First-principles data

According to HSE06, Ba3LaO4 (C2/m) has a Debye temperature from elastic constants of 317.6 K. According to GGA-PBEsol, In2ZnSnN4 (Pm) has a lowest q = 0 optical phonon frequency ν_opt (minus sign if imaginary) of 80.49 cm-1. According to PET-OMat-S (machine-learned potential), Cu8Ag (I4/mmm) has a formation energy from the elements of 0.04 eV atom⁻¹. According to r²SCAN, SnGe2SiS8 (P-4) has an atomic volume of 24.9 A^3/atom. According to HSE12s, InGaAsBi (P3m1) (fixed InGaPBi cell) has a calculated band gap of 0.00 eV. According to r²SCAN, La3Zr2N4 (P-3m1) has a density ρ of 6.969 g/cm3, an average nearest-neighbor distance ⟨dNN⟩ of 2.392 Å, a lattice parameter a of 3.400 Å, a cell parameter along the c axis of 15.59 Å and an average first-shell bond length around the La site of 2.580 Å. At the HSE06 level, AlCoRuNi (Pmmm) (remark: doubtful) shows a lowest q = 0 optical phonon frequency ν_opt (minus sign if imaginary) of 154.1 cm-1. According to HISS, tetragonal hafnia (ε_biax = -2.4% in the (100) plane) has an atomic volume of 10.6 A^3/atom. In experiments on unstrained HfO2 (P21/c), the volume is 11.53 Å³/atom (diffraction). According to GGA-PBEsol, InGa2Al2As5 (I-4m2) (remark: without LO-TO splitting) has a highest phonon wavenumber at q = 0 (without LO–TO splitting) of 374 cm-1. At the HSE06 level, niobium digermanide (I4/mmm) (remark: without LO-TO splitting) shows a highest phonon wavenumber at q = 0 (without LO–TO splitting) of 222 cm-1. According to r²SCAN, Hf2ZrNi4Sb4 (I-42m) has a formation energy from the elements of -0.69 eV atom⁻¹. At the PET-OMAD-S (machine-learned potential) level, Al2STe2 (Imm2) (remark: without LO-TO splitting) shows a highest phonon wavenumber at q = 0 (without LO–TO splitting) of 458 cm-1.